DFT results

r2SCAN meta-GGA gives boron phosphide in P63/mmc a calculated direct gap E_g,dir of 0.287 eV. Measurements on BP (F-43m) find a smallest direct gap of 4.25 eV (film, photo- and electroreflectance).

r2SCAN+D3(BJ) gives Ga2InSb3 in I-4m2 a calculated direct gap E_g,dir of 0.234 eV.

PBE0@PBE predicts that t-zirconia (+1% uniaxial strain along [110], other dimensions held) has a calculated direct gap E_g,dir of 6.807 eV. Experimentally, ZrO2 (tetragonal, P42/nmc) has a smallest direct gap of 5.87 eV (film, nanostructure, 5 nm layers in Al2O3 nanolaminate, Al2O3 absorption subtracted, optical transmission and reflection).

DFT (PBEsol) predicts that aluminum tantalate in Cmc21 (-0.75% biaxial strain in the (001) plane) has a calculated direct gap E_g,dir of 3.473 eV.

DFT (PBE) gives indium phosphide (-1% biaxial strain in the (001) plane) a calculated direct gap E_g,dir of 0.460 eV. In the lab, unstrained InP (F-43m) shows a band gap of 1.42 eV (Varshni fit to 0 K).

GFN1-xTB (tight binding) predicts that W4S5Se3 in Cm (Cm order with 45% unlike pairs) has a calculated direct gap E_g,dir of 1.791 eV.

HSE06@PBE predicts that GaInN2 in P3m1 (+2.4% biaxial strain in the (0001) plane, other dimensions held) has a calculated direct gap E_g,dir of 1.121 eV. Experimentally, In0.5Ga0.5N (alloy, wurtzite, P63mc) has a band gap of 1.75 eV (film, 295 K, optical absorption).

PBE0@PBE predicts that 2H-aluminum phosphide has a calculated direct gap E_g,dir of 3.813 eV. Experimentally, AlP (F-43m) has a smallest direct gap of 3.6 eV (298 K, at zone centre).

PBE0@PBE predicts that Hf2YLaO7 in Imma (-0.5% biaxial strain in the (100) plane) has a calculated direct gap E_g,dir of 6.244 eV.

DFT (PBE) predicts that Cd8SSe7 in Pm has a calculated direct gap E_g,dir of 0.821 eV.

DFT (PBEsol) predicts that scandium tantalate in C2/c has a calculated direct gap E_g,dir of 3.852 eV.

revPBE+D3(BJ) predicts that CuAu-ordered AlGaN2 (-3% uniaxial strain along [001], other dimensions held) has a calculated direct gap E_g,dir of 3.191 eV.

DFT (PBEsol) predicts that Cs2ClBr in P4/mmm has a calculated direct gap E_g,dir of 4.637 eV.

r2SCAN meta-GGA predicts that Al4PSb3 in Pmm2 has a calculated direct gap E_g,dir of 0.950 eV.

HSE06@PBE predicts that Ga6In2Se5S3 in P3m1 (-2.25% biaxial strain in the (0001) plane) has a calculated direct gap E_g,dir of 1.946 eV.

GW (G0W0@PBEsol) predicts that PtZrS4 in P2/m (-1% biaxial strain in the (100) plane) has a calculated direct gap E_g,dir of 1.296 eV.

HSE06@PBE predicts that Al2Se3 in P61 has a calculated direct gap E_g,dir of 3.393 eV. When Al2Se3 (wurtzite, P63mc) is measured, the band gap is 3.1 eV (298 K).

PW91 gives alpha-CsCl in Pm-3m (+0.5% biaxial strain in the (111) plane) a calculated direct gap E_g,dir of 5.042 eV. When unstrained CsCl (Pm-3m) is measured, the band gap is 8.3 eV.

HSE06 hybrid DFT gives BST50 in Cm (-2% biaxial strain in the (001) plane) a calculated direct gap E_g,dir of 3.969 eV. In experiments on BaSrTi2O6 (alloy, Pm-3m), the smallest direct gap is 3.96 eV (film, optical transmittance).

DFT (PBEsol) gives a two-dimensional structure of MoWO6 (+0.75% biaxial strain in its plane) a calculated direct gap E_g,dir of 2.259 eV.

PBE+D3(BJ) predicts that SiC in P3m1 has a calculated direct gap E_g,dir of 2.861 eV. In the lab, SiC (3C, F-43m) shows a smallest direct gap of 6.0 eV (298 K).

HSE06@PBE predicts that ZnSnS2 in P-6m2 has a calculated direct gap E_g,dir of 1.504 eV.

GW (G0W0@PBE) predicts that ZnHgMgS3 in P3m1 (-2.4% biaxial strain in the (0001) plane) has a calculated direct gap E_g,dir of 1.583 eV.

r2SCANh gives tantalum pentoxide in Cmmm a calculated direct gap E_g,dir of 3.973 eV. In the lab, Ta2O5 (Amm2) shows a band gap of 4.0 eV (powder, diffuse reflectance).

r2SCAN meta-GGA predicts that GeTiO4 in Cmmm has a calculated direct gap E_g,dir of 1.719 eV.

GFN1-xTB (tight binding) gives GeSi2N4 in Imma a calculated direct gap E_g,dir of 1.290 eV.

DFT-LDA predicts that AlB7P8 in Pmm2 has a calculated direct gap E_g,dir of 0.568 eV.

HSEsol gives BiBaO2Cl in Cmcm a calculated direct gap E_g,dir of 4.421 eV. When BiBaO2Cl (Cmcm) is measured, the band gap is 3.71 eV (powder, UV-vis diffuse reflectance).

SCAN gives B1 silver chloride a calculated direct gap E_g,dir of 3.502 eV. As measured, it has a smallest direct gap of 5.1 eV (roughly, at an unstated temperature, from the absorption edge).

DFT-LDA predicts that SnGe4SeTe4 in Cm (-1% biaxial strain in the (100) plane) has a calculated direct gap E_g,dir of 0.536 eV.

DFT (PBEsol) predicts that HfSnO4 in Cmmm (-1.5% biaxial strain in the (001) plane) has a calculated direct gap E_g,dir of 2.411 eV.

vdW-DF predicts that YGa2BN4 in Pm has a calculated direct gap E_g,dir of 1.924 eV.